Calculated properties

Ti2ReOs in Fm-3m, (311) surface by r²SCAN+rVV10 => surface energy 3.62 J/m²
Fe1 Ir7 in No. 225 by DFT (r2SCAN) => largest atomic moment 3.39 μB, magnetisation 0.00 T, size of the spin polarisation at Fermi level 0.00 %, lead of parallel spins over the best other order -100 meV per magnetic atom
Ca2 In1 P3 Pt7(114) surface in No. 119 by DFT (r2SCAN) => surface energy 1.17 J/m²
silver copper sulfide (AgCuS) in No. 63 by hybrid DFT (HSE06) => theoretical least direct gap 1.20 eV, density 5.86 g/cm³, energy above competing phases -7 meV/atom [experimental value: density = 6.26 g/cm³ (stromeyerite, calculated from X-ray cell); AgCuS (room-temperature orthorhombic (beta), Cmc21): band gap = 0.9 eV (optical diffuse reflectance)]
Co1 Ni1 Zr2 in No. 38 by DFT (r2SCAN) => formation energy -0.34 eV per atom
Ag17 Pt9 Si1 in No. 160 by DFT (r2SCAN) => shear modulus 43 GPa, Young's modulus 117 GPa
Cd8 P32 Si16 Tc1 Zn7 in No. 5 by DFT (r2SCAN) => formation energy -0.30 eV per atom
Os1 Tc1 Ti2 in No. 225 by r²SCAN+rVV10 => net magnetic moment 0.00 μB per atom
PrScO3 in Pnma, (010) surface, against: GaN by DFT (r2SCAN) (remark: 4f levels left out) => semilocal ionisation energy 4.71 eV, semilocal electron affinity -0.19 eV
emplectite (BiCuS<sub>2</sub>) by hybrid DFT (HSE06) => theoretical least direct gap 1.48 eV, theoretical band gap with spin-orbit coupling 1.08 eV [experimental value: band gap = 1.65 eV (approximate value)]
Cu1 O28 P8 Zr3 in No. 1 by PBE0 => volume 14.3 Å³ per atom
chrysoberyl (beryllium aluminate) by hybrid DFT (HSE06) => theoretical least direct gap 8.38 eV, density 3.72 g/cm³, energy above competing phases -17 meV/atom [experimental value: band gap = 9.0 eV (single crystal, 300 K, estimate from VUV reflection and luminescence excitation spectra), density = 3.72 g/cm³ (chrysoberyl, yellow gem)]